Computed values

- tetragonal AlTi2Zr3 (space group P4/mmm): r2SCAN ρ 5.469 g/cc, mean NN distance 3.023 Å, unit-cell edge length a 3.087 Å, unit-cell parameter c 12.63 Å, mean bond length between the Al site and its 12 nearest neighbours 3.026 Å
- orthorhombic dicalcium cuprate (space group Immm): r2SCAN maximum distance from Ca to its first-shell neighbors 2.497 Å
- orthorhombic B2CoIr2Sc (space group Cccm), biaxially strained by +1% in the (010) plane: PBEsol electronic density of states near the Fermi level (within about 0.4 eV) 0.463 states/eV per atom, total energy per atom referenced to zero strain 3.479 meV atom⁻¹, mean in-plane stress σ∥ (positive = tensile) 4.624 GPa
- Mg2NH (space group R-3m): r2SCAN ρ 2.393 g/cc, mean NN distance 2.165 Å, unit-cell edge length a 3.168 Å, unit-cell parameter c 15.24 Å, mean bond length between the Mg site and its 6 nearest neighbours 2.236 Å
- trigonal dititanium carbide (space group P-3m1): HSEsol (remark: doubtful) ⟨vF⟩ 4.089 10⁵ m/s
- monoclinic Br3ClPb4Te2 (space group Cm): r2SCAN+rVV10 enthalpy of formation -0.94 eV atom⁻¹
- hexagonal AsBaCu (space group P6_3/mmc): r2SCAN cell volume per atom 25.1 Å3/atom
- CdScSe2 (space group R-3m): PET-OMat-S (machine-learned potential) elastic stiffness coefficient c44 20.92 GPa, Voigt-Reuss-Hill Poisson ratio ν_VRH 0.283, longitudinal sound velocity vl (polycrystalline) 3.859 km s⁻¹, polycrystalline shear wave velocity 2.121 km s⁻¹, θD^el 245.7 K
- Ag2Ga2GeO6 (space group C2/m): PET-OMAD-S (machine-learned potential) (remark: without LO-TO splitting) ω_max(Γ) 644 cm^-1
- monoclinic C4TaWZr2 (space group P2/m): PBEsol electronic density of states near the Fermi level (within about 0.2 eV) 0.299 states/eV per atom, Hill-averaged shear modulus GH 210.3 GPa, Hill-averaged Young's modulus 511.7 GPa, Voigt-Reuss-Hill Poisson ratio ν_VRH 0.216, longitudinal sound velocity vl (polycrystalline) 7.352 km s⁻¹, polycrystalline shear wave velocity 4.423 km s⁻¹
- PdPtH6 (space group R-3): PBEsol electronic density of states near the Fermi level (within about 0.2 eV) 0.134 states/eV per atom
- 4Ha-tantalum diselenide: r2SCAN+D3(BJ) cell volume per atom 22.0 Å3/atom; vs experimental value: TaSe2 (P63/mmc): volume 21.75 Å³/atom (diffraction)
- tetragonal Ba3Ga2O6 (space group I4/mmm): PBEsol enthalpy of formation -2.40 eV atom⁻¹
- tetragonal Si2Ta2TiZr (space group P4mm): HSE06 (remark: without LO-TO splitting) ω_max(Γ) 399 cm^-1
- monoclinic PdPt3Te4 (space group C2/m): HSE03 electronic density of states near the Fermi level (within about 0.2 eV) 0.437 states/eV per atom
- tetragonal In2Mg6N (space group P4/mmm): r2SCAN enthalpy of formation -0.31 eV atom⁻¹
- orthorhombic AgCu5Sn2 (space group Amm2): PBEsol unit-cell edge length a 4.295 Å, lattice parameter b 5.691 Å, unit-cell parameter c 9.582 Å, ρ 9.403 g/cc, mean NN distance 2.630 Å
- Zr2Fe2Al (space group Immm), +1.5% uniaxial strain along [100]: SevenNet-l3i5 (machine-learned potential) (remark: without LO-TO splitting) ω_max(Γ) 296 cm^-1
- RbKLiBi (space group P21/m): HISS cell volume per atom 39.4 Å3/atom
- YSeF (space group P-6m2): vdW-DF3-opt1 cell volume per atom 17.9 Å3/atom; vs experimental value: YSeF (Pnma): volume 21.28 Å³/atom (diffraction)
- orthorhombic AgGaSeTe (space group I2_12_12_1): r2SCAN cell volume per atom 27.7 Å3/atom
- AgAuSn (space group F-43m): AM05 enthalpy of formation 0.02 eV atom⁻¹
- trigonal Hf2S6Sn (space group P-3m1): rVV10 lowest ω_opt(Γ) (< 0 if imaginary) 19.79 cm^-1
- orthorhombic Co3Ge2Sn2 (space group Immm): PBEsol+DMFT largest lasting magnetic moment of any d shell in the paramagnetic regime 0.304 μB, instantaneous d-shell moment (maximum over sites) 1.378 μB, quasiparticle mass enhancement 1.474